| Formula | Space group | System | lab value | Functional | Remark | Result |
|---|---|---|---|---|---|---|
| CuAgO$_{3}$ | #5 | 1/1 SL | - | PBEsol | - | atomic volume 11.1 Å^3/atom |
| A15 Ta$_{3}$Au | - | - | band gap 0 eV (A15, a metal, no gap) | HISS | - | calculated E$_{g}$ 0.00 eV |
| indium(II) sulfide (InS) | #58 | - | volume 23.29 Å³/atom (diffraction) | PBEsol | - | atomic volume 23.1 Å^3/atom |
| Hg$_{3}$ZnS$_{2}$Te$_{2}$ | #156 | - | - | SCAN | - | atomic volume 28.4 Å^3/atom |
| scheelite-type zirconium orthogermanate | - | - | volume 10.41 Å³/atom (diffraction) | PBEsol | - | atomic volume 10.4 Å^3/atom |
| orthorhombic silicon(IV) sulfide | #72 | - | - | PET-OMAD-S+D3(BJ) (machine-learned potential) | doubtful: it relaxed to a cell whose proportions differ from the given one's by over 8% | arithmetic mean of the Voigt and Reuss shear moduli 8.13 GPa; Young's modulus (Voigt–Reuss–Hill average) 21.51 GPa; Voigt-Reuss-Hill Poisson ratio ν$_{VRH}$ 0.323 |
| Sr4RhAu | P4/mmm | 1 + 1 superlattice | - | rSCAN | - | calculated E$_{g}$ 0.00 eV |
| In2Ga2PN2Sb | C2 | 1 + 1 superlattice | - | r2SCAN | - | formation enthalpy -0.13 eV/atom |